{"formula": "Zn3Ga2Se6", "sg": "R3", "case": "+2% uniaxial strain along [0001]", "xc": "r2SCAN meta-GGA", "lattice parameter along the a axis [Å]": 6.840, "c lattice constant [Å]": 19.75, "density [g/cm³]": 5.040, "mean nearest-neighbor separation [Å]": 2.414, "shortest Se nearest-neighbour distance [Å]": 2.373, "distance from Se to its farthest first-shell neighbor [Å]": 2.520}
{"formula": "orthorhombic magnesium silicon nitride", "xc": "r2SCAN meta-GGA", "lattice parameter along the a axis [Å]": 5.272, "unit-cell parameter b [Å]": 6.453, "c lattice constant [Å]": 4.985, "density [g/cm³]": 3.149, "mean nearest-neighbor separation [Å]": 1.822, "shortest N nearest-neighbour distance [Å]": 1.732, "measured": "a = 5.282, b = 6.459, c = 4.986 Å (293 K, powder XRD, on the paper's own axes), density 3.12 g/cm³ (X-ray density, X-ray powder diffraction)"}
{"formula": "Ag2HgI4", "sg": "P-42m", "xc": "r2SCAN meta-GGA", "lattice parameter along the a axis [Å]": 6.499, "c lattice constant [Å]": 6.371, "density [g/cm³]": 5.701, "mean nearest-neighbor separation [Å]": 2.843, "measured": "a = 6.34, c = 6.34 Å (diffraction); Ag2HgI4 (I-4): density 5.93 g/cm³"}
{"formula": "NiAs-type magnesium sulfide", "xc": "r2SCAN meta-GGA", "lattice parameter along the a axis [Å]": 3.645, "c lattice constant [Å]": 6.148, "density [g/cm³]": 2.646, "mean nearest-neighbor separation [Å]": 2.606, "average distance between S and its 6 nearest neighbours [Å]": 2.606, "measured": "MgS (cubic, Fm-3m): density 2.68 g/cm³ (theoretical density)"}
{"formula": "anatase-type TaNO", "case": "-0.75% biaxial strain in the (001) plane", "xc": "r2SCAN meta-GGA", "lattice parameter along the a axis [Å]": 3.878, "c lattice constant [Å]": 10.39, "density [g/cm³]": 8.967, "mean nearest-neighbor separation [Å]": 1.951, "shortest N nearest-neighbour distance [Å]": 1.949, "distance from N to its farthest first-shell neighbor [Å]": 2.045}
{"formula": "Ga5P3Se3", "sg": "Pmm2", "xc": "r2SCAN meta-GGA", "lattice parameter along the a axis [Å]": 3.859, "unit-cell parameter b [Å]": 11.58, "c lattice constant [Å]": 5.510, "density [g/cm³]": 4.575, "mean nearest-neighbor separation [Å]": 2.368}
{"formula": "CaAuAs", "sg": "P-6m2", "case": "+4.5% uniaxial strain along [1-100]", "xc": "r2SCAN meta-GGA", "lattice parameter along the a axis [Å]": 4.481, "c lattice constant [Å]": 4.137, "density [g/cm³]": 7.475, "mean nearest-neighbor separation [Å]": 2.754, "shortest Au nearest-neighbour distance [Å]": 2.531, "distance from Au to its farthest first-shell neighbor [Å]": 2.551}
{"formula": "In3Al3Sb2As4", "sg": "P3m1", "case": "at 4 GPa", "xc": "HSE06 hybrid DFT", "lattice parameter along the a axis [Å]": 4.201, "c lattice constant [Å]": 20.55, "density [g/cm³]": 5.121, "mean nearest-neighbor separation [Å]": 2.522, "shortest Al nearest-neighbour distance [Å]": 2.408, "distance from Al to its farthest first-shell neighbor [Å]": 2.610}
{"formula": "AlBP2", "sg": "Pmn2_1", "xc": "r2SCAN meta-GGA", "lattice parameter along the a axis [Å]": 3.470, "unit-cell parameter b [Å]": 6.316, "c lattice constant [Å]": 5.734, "density [g/cm³]": 2.636, "mean nearest-neighbor separation [Å]": 2.075, "shortest B nearest-neighbour distance [Å]": 1.974}
{"formula": "CuC2NH2Br", "sg": "P-1", "xc": "r²SCAN+D3(BJ)", "lattice parameter along the a axis [Å]": 3.785, "unit-cell parameter b [Å]": 6.898, "c lattice constant [Å]": 7.728, "density [g/cm³]": 3.279, "mean nearest-neighbor separation [Å]": 1.446, "shortest H nearest-neighbour distance [Å]": 1.083, "measured": "a = 3.901, b = 6.928, c = 7.731 Å (120 K, X-ray diffraction, on the paper's own axes)"}
{"formula": "Zr2N", "sg": "I4_1/amd", "case": "+3% biaxial strain in the (001) plane", "xc": "r2SCAN meta-GGA", "lattice parameter along the a axis [Å]": 4.658, "c lattice constant [Å]": 9.410, "density [g/cm³]": 6.391, "mean nearest-neighbor separation [Å]": 2.206, "shortest N nearest-neighbour distance [Å]": 2.206, "distance from N to its farthest first-shell neighbor [Å]": 2.334}
{"formula": "C49 zirconium disilicide", "case": "-2% biaxial strain in the (001) plane", "xc": "r2SCAN meta-GGA", "lattice parameter along the a axis [Å]": 3.615, "unit-cell parameter b [Å]": 14.57, "c lattice constant [Å]": 3.706, "density [g/cm³]": 5.018, "mean nearest-neighbor separation [Å]": 2.562, "shortest Zr nearest-neighbour distance [Å]": 2.701, "measured": "ZrSi2 (Cmcm): a = 3.706, b = 14.735, c = 3.672 Å (diffraction, on the paper's own axes); unstrained ZrSi2 (C49, Cmcm): density 4.9 g/cm³ (x-ray)"}
{"formula": "Ti2Rh3Au", "sg": "P2/m", "xc": "r2SCAN meta-GGA", "lattice parameter along the a axis [Å]": 3.762, "unit-cell parameter b [Å]": 3.833, "c lattice constant [Å]": 6.421, "density [g/cm³]": 11.28, "mean nearest-neighbor separation [Å]": 2.687, "average distance between Rh and its 12 nearest neighbours [Å]": 2.757}
{"formula": "Cs2S", "sg": "Fm-3m", "xc": "HSE06 hybrid DFT", "lattice parameter along the a axis [Å]": 8.170, "density [g/cm³]": 3.628, "mean nearest-neighbor separation [Å]": 3.538, "measured": "Cs2S (Pnma): density 4.19 g/cm³ (direct density measurement)"}
{"formula": "CrNi5", "sg": "Cmmm", "xc": "DFT (PBEsol)", "lattice parameter along the a axis [Å]": 3.470, "unit-cell parameter b [Å]": 10.39, "c lattice constant [Å]": 3.485, "density [g/cm³]": 9.136, "mean nearest-neighbor separation [Å]": 2.432, "average distance between Cr and its 12 nearest neighbours [Å]": 2.444}
{"formula": "V8Pd", "sg": "I4/mmm", "xc": "r2SCAN meta-GGA", "lattice parameter along the a axis [Å]": 8.887, "c lattice constant [Å]": 3.050, "density [g/cm³]": 7.086, "mean nearest-neighbor separation [Å]": 2.546, "shortest Pd nearest-neighbour distance [Å]": 2.645, "distance from Pd to its farthest first-shell neighbor [Å]": 3.050}